Calculated properties

* corundum-type gallia, (0001)-oriented surface, 9.0-Å-thick slab: PBE+D4 valence band maximum below the vacuum level 6.93 eV
* LaSi2NbO8 (No. 119), (100)-oriented surface, 6.9-Å-thick slab: DFT (PBE) valence band maximum below the vacuum level 7.11 eV
* Hg2CdMg2S5 (No. 119), (100)-oriented surface, 4.1-Å-thick slab: HSEsol (remark: doubtful: the cells may differ in a second way, such as a distortion that only some of them made, so their differences needn't come from the stated change) valence band maximum below the vacuum level 6.19 eV
* Ge2SSe (No. 8), (010)-oriented surface, 3.8-Å-thick slab: DFT (PBEsol) valence band maximum below the vacuum level 4.96 eV; vs experimental value: Ge2SSe (alloy, Pnma): ionisation energy = 5.6 eV (XPS)
* PdPtS2 (P2/m), (100) surface, 9.2 Å film: HSEsol valence band maximum below the vacuum level 6.24 eV
* beta-Sn3N4 (P63/m), (0001) surface, 8.6 Å film: DFT (PBEsol) valence band maximum below the vacuum level 5.79 eV; vs experimental value: Sn3N4 (Fd-3m): ionisation energy = 5.9 eV (film)
* orthorhombic GeS (Pnma), sheet, 1 layer: DFT-LDA valence band maximum below the vacuum level 5.16 eV; vs experimental value: GeS (orthorhombic layered, Pnma): ionisation energy = 5.74 eV (XPS)
* GaIn2P2As (No. 44), (010)-oriented surface, 12.2-Å-thick slab: DFT (PBE) valence band maximum below the vacuum level 4.95 eV
* B4 magnesium sulphide, (10-10)-oriented surface, 3.5-Å-thick slab: HSE06@PBE valence band maximum below the vacuum level 7.12 eV
* BiNbLi2O6 (No. 148), (11-20)-oriented surface, 5.2-Å-thick slab: DFT (PBEsol) valence band maximum below the vacuum level 6.77 eV
* NaNbO3 (R3c), (11-20) surface, 5.5 Å film: DFT (PBEsol) valence band maximum below the vacuum level 5.82 eV
* orthorhombic indium monosulfide, (001)-oriented surface, 3.9-Å-thick slab: DFT-LDA valence band maximum below the vacuum level 5.61 eV